Calculated properties

formula; space group; system; lab value; functional; remark; result
ytterbium oxysulfide; P-3m1; -; a = 3.722 Å (powder XRD); DFT (r2SCAN); -; "lattice constant a 3.723 Å; lattice constant c 6.538 Å"
La2RuNi3Si4; P-4m2; Pd substituting for Ru, 1 in 4; -; MACE-MPA-0 (machine-learned potential); -; substitution energy -0.13 eV
spinel nickel orthogermanate; -; Ta incorporated on the Ge sublattice, substituted fraction x = 1/4; -; r2SCAN+rVV10; -; substitution energy -1.96 eV
stannite CZGSe; I-42m; In incorporated on the Cu sublattice, substituted fraction x = 1/10; -; DFT (r2SCAN); -; "lattice constant a 5.656 Å; lattice constant c 11.28 Å; mean distance from the doped site to its 4 nearest neighbours 2.602 Å; change in volume per atom 3.605 %"
TaW; Fd-3m; -; -; DFT-LDA; -; "density of states within about 0.2 eV of the Fermi level 0.708 states/eV per atom; mean Fermi velocity 6.879 10⁵ m/s"
WB; C2/c; -; -; HISS; -; density of states within about 0.4 eV of the Fermi level 0.283 states/eV per atom
GaNbO4; I41md; (110) surface, 7.0 Å film; -; hybrid DFT (HSE06); -; surface energy 0.84 J/m²
Hf3Co4Ge2Si2; C2/m; vanadium incorporated on the Hf sublattice (6-fold site), substituted fraction x = 1/9; -; DFT (r2SCAN); -; density of states within about 0.4 eV of the Fermi level 0.609 states/eV per atom
La2Co5B4; Fmmm; Rh substituting for Co (site 2 of 3), 1 in 15; -; WC; doubtful: it includes the strain energy of another functional's geometry; substitution energy -0.44 eV
BaGe3; I4/mmm; -; -; PBEsol+D3(BJ); -; density of states within about 0.4 eV of the Fermi level 0.434 states/eV per atom
TaSnS4; P2_1/m; ultrathin sheet, number of layers: 1; -; rVV10; doubtful; work function 5.75 eV
Ru4Ir4Co; -; slab cut parallel to the (100) plane, thickness: approx. 8 Å, indexing: ordered cell, substitution: Pt for outermost Ir; -; MS-B86bl; -; magnetic moment 0.19 μB per atom